Crystal, Symmetry, Case, Functional, Theoretical minimum direct energy gap [eV], observed
LiSbZr2O6, C2/m, -, DFT-PBEsol, 2.321, -
ordered Mg0.25Zn0.75O, "P-4m2, #115", -, DFT-PBEsol, 1.145, "Mg0.25Zn0.75O (alloy, wurtzite, P63mc): band gap = 3.8 eV (film, 300 K, optical absorption)"
SrTaNO2, C2/m, -, HSE06@PBE, 2.564, "SrTaNO2 (tetragonal perovskite, I4/mcm): band gap = 2.1 eV (powder, diffuse reflectance)"
CaTiO3, Pm-3m, on the lattice of PbTiO3, DFT-PBEsol, 2.259, "unstrained CaTiO3 (orthorhombic perovskite, Pnma): smallest direct gap = 3.5 eV (Gamma-Gamma, approximate)"